Simulation summary

- trigonal MgZnO2 (magnesium zinc oxide) (P3m1, #156), (0001)-plane biaxial strain: -4.5%: PBEsol strain normal to the (0001) plane 4.536 %
- orthorhombic ZrTiMo2Si4 (zirconium titanium molybdenum silicide) (Pmm2, #25), uniaxially strained by +2% along [001]: LAK density of states within about 0.2 eV of the Fermi level 0.535 states/eV per atom
- CsCu2Br3 (Cmcm), at 2 GPa: LDA theoretical band gap 1.6 eV [measured: CsCu2Br3 (Cmcm) at ambient pressure: optical gap = 3.89 eV (powder, photoluminescence excitation peak at room temperature)]
- rock-salt CaSe (Fm-3m): r2SCAN static dielectric constant 11 [measured: static permittivity = 7.8]
- diantimony tritelluride, freestanding sheet: PBEsol ionization potential 5.0 eV
- orthorhombic tin(IV) oxide (Fddd, #70): PBEsol theoretical smallest direct gap 2.077 eV [measured: SnO2 (P42/mnm): band gap = 3.5 eV (n-type electrode)]
- trigonal MgZnSSe (P3m1, #156), (0001) in-plane biaxial strain of +2%, no out-of-plane cell relaxation: PBE mean distance to the nearest neighbour 2.476 Å, shortest distance from Mg to its first shell of neighbours 2.481 Å, longest distance from Mg to its first shell of neighbours 2.616 Å
- monoclinic Ge3SiO8 (P2/m, #10): PBEsol volume 9 Å³/atom
- rutile-type zirconium(IV) oxide, (001)-plane biaxial strain: +1%: r2SCAN theoretical band gap 4.2 eV [measured: unstrained ZrO2 (phase not stated): band gap = 5.6 eV]
- orthorhombic HfTaTi2Si4 (hafnium tantalum titanium silicide) (Pmmm, #47): PW91 density of states within about 0.2 eV of the Fermi level 0.566 states/eV per atom
- hexagonal Nb4ZnPbC2 (niobium zinc lead carbide) (P-6m2, #187): PBE formation energy -0.4 eV/atom
- cubic InGaSb2 (indium gallium antimonide) (F-43m, #216): PBEsol (remark: doubtful: it includes the strain energy of another functional's geometry) energy relative to the P-4m2 order 5.559 meV/atom
- orthorhombic Cr2ZrO5 (chromium zirconium oxide) (Cmcm, #63): PBE+U volume 12 Å³/atom
- AgP2SbSe6 (C2): r2SCAN+D3(BJ) electron effective mass 0.66 m_e
- orthorhombic Gd-Mo-Co compound GdMo2Co10 (Immm, #71): PBE+U largest spin moment on one atom 7.010 μB
- trigonal copper dibromide (P-3m1, #164): PBE density of states within about 0.2 eV of the Fermi level 1.943 states/eV per atom, mean Fermi velocity 1.468 10⁵ m/s, largest spin moment on one atom 0.000 μB [measured: CuBr2 (C2/m): ordered moment = 0.39 μB (for Cu, at 1.8 K, by neutron diffraction, on a powder)]
- orthorhombic chromium monoboride: vdW-DF-C09 density of states within about 0.2 eV of the Fermi level 0.663 states/eV per atom, mean Fermi velocity 3.404 10⁵ m/s
- trigonal Fe-Co compound FeCo3 (P-3m1, #164), P-3m1 configuration, 25% heteroatomic pairs: PBEsol density of states within about 0.4 eV of the Fermi level 1.195 states/eV per atom, spin polarisation near the Fermi level -31.57 %, largest spin moment on one atom 2.182 μB, energy relative to the P-6m2 order 0.881 meV/atom
- orthorhombic Sn2SSe (Pmm2, #25): PET-MAD-S 1.6 (machine-learned potential) (remark: doubtful: it relaxed to a cell whose proportions differ from the given one's by over 8%) volume 28 Å³/atom
- cubic Ta-Mn-Ru-Al compound TaMnRuAl (F-43m, #216): SevenNet-0 (machine-learned potential) bulk modulus 197 GPa
- orthorhombic Mn-Co-Ni compound Mn2CoNi (Pmmm, #47): r2SCAN density of states within about 0.4 eV of the Fermi level 0.861 states/eV per atom, spin polarisation near the Fermi level -43.61 %, largest spin moment on one atom 3.236 μB
- monoclinic InGa2AlP4 (indium gallium aluminum phosphide) (Cm, #8): WC theoretical band gap 1.1 eV
- Al8P5As3 (Pm): GFN1-xTB (tight binding) (remark: without LO-TO splitting) highest zone-center phonon 402 cm-1
- monoclinic TiVO4 (titanium vanadium oxide) (Pc, #7): PET-OMat-S (machine-learned potential) (remark: without LO-TO splitting) highest zone-center phonon 755 cm-1